Calculated properties

zinc-blende MgTe by HSE06 => calculated direct gap Eg^dir 3.27 eV; vs expt.: band gap 3.5 eV (quoted in the Experimental column of Table 1)
antiperovskite Nd3InN in Pm-3m, No. 221 by r2SCAN => minimum over directions of the phonon-limited resistivity ρ at 300 K (r2SCAN, with SOC correction if any) 31.17 micro-ohm cm
orthorhombic SrPdGa3 in Cmcm, No. 63 by r2SCAN => density ρ 6.65 g cm⁻³, energy relative to the most stable decomposition products -30 meV per atom, cohesive energy of the solid 3.54 eV atom⁻¹, density of states at the Fermi energy 0.27 per eV per atom
triclinic Sb2OS2 in P-1, No. 2 by HSE06+D3 => magnetic moment per atom 0.00 μ_B/atom
hexagonal Zr10Al3Sb3 in P-62m, No. 189, (10-12) face by r2SCAN => work function Φ 3.93 eV
monoclinic NaSbP2S6 in P21, No. 4 by a photodiode's simulation (drift-diffusion, with HSE06's gap and carriers and r2SCAN+rVV10's spectrum) => bandwidth-efficiency product 0.00 GHz
orthorhombic K3MoO4 in Pmn21, No. 31 by r2SCANh => volume per atom 20.9 Å³ per atom
tetragonal MgGeSb2 in I-42d, No. 122 by HSE06 => calculated energy band gap 1.00 eV
Nb3GaC2 in P63/mmc by r2SCAN => density ρ 7.73 g cm⁻³, energy relative to the most stable decomposition products -11 meV per atom, cohesive energy of the solid 6.87 eV atom⁻¹, density of states at the Fermi energy 0.26 per eV per atom
tetragonal Zr3Si2 in P4/mbm, No. 127, (100) face by r2SCAN => surface energy 2.17 J m-2
BaBiO3 in Pm-3m by PBEsol => density ρ 7.93 g cm⁻³, energy relative to the most stable decomposition products 32 meV per atom, density of states at the Fermi energy 0.17 per eV per atom; vs expt.: BaBiO3 (orthorhombic): density 7.88 g/cm³
Ag2InGaS4 in I-42m by HSE06 => calculated direct gap Eg^dir 1.54 eV, density ρ 4.73 g cm⁻³, energy relative to the most stable decomposition products 19 meV per atom